{"formula": "CrNi2B4", "sg": "Immm", "xc": "r2SCAN meta-GGA", "E_form [eV/atom]": -0.29}
{"formula": "layered LiCoO2", "sg": "R-3m", "xc": "r2SCAN+rVV10", "E_form [eV/atom]": -1.79, "observed": "formation enthalpy -679.6 kJ/mol, or -1.761 eV/atom (powder, 300 K)"}
{"formula": "TmAu3", "sg": "Pmmn", "xc": "r2SCAN meta-GGA", "E_form [eV/atom]": -0.78}
{"formula": "Li2CoFe3O6", "sg": "C2/m", "xc": "r2SCAN+U", "E_form [eV/atom]": -1.73}
{"formula": "Ba2Mn2Sb2O", "sg": "P63/mmc", "xc": "r2SCAN+rVV10", "E_form [eV/atom]": -1.40}
{"formula": "LaCu5Al3", "sg": "Cmcm", "xc": "r2SCAN meta-GGA", "E_form [eV/atom]": -0.25}
{"formula": "BaSr2Ag3P3", "sg": "P-62m", "xc": "r2SCAN meta-GGA", "E_form [eV/atom]": -0.84}
{"formula": "ZrTi2N3I3", "sg": "Pmmn", "xc": "DFT (PBE)", "E_form [eV/atom]": -1.23}
{"formula": "MgCu2-type HoAl2", "xc": "DFT (PBEsol)", "E_form [eV/atom]": -0.53}
{"formula": "NaGaTe2", "sg": "I4/mcm", "xc": "HSEsol", "E_form [eV/atom]": -0.70}
{"formula": "IrZnGa2", "sg": "P42/mnm", "xc": "r2SCAN meta-GGA", "E_form [eV/atom]": -0.43}
{"formula": "Rb2KMoF6", "sg": "Fm-3m", "xc": "DFT (PBE)", "E_form [eV/atom]": -2.62}
{"formula": "lithium hydrogen fluoride", "sg": "P3221", "xc": "HSE06 hybrid DFT", "E_form [eV/atom]": -2.39, "observed": "LiHF2 (R-3m): formation enthalpy -2.449 eV/atom (298 K)"}
{"formula": "HgIn2S4", "sg": "P-42c", "xc": "r2SCAN meta-GGA", "E_form [eV/atom]": -0.60}
{"formula": "Ta2V2CrOs3", "sg": "Pm", "case": "nonmagnetic calculation", "xc": "r2SCAN meta-GGA", "E_form [eV/atom]": -0.22}
{"formula": "Zr6AlSi", "sg": "Pm-3", "xc": "r2SCAN meta-GGA", "E_form [eV/atom]": -0.30}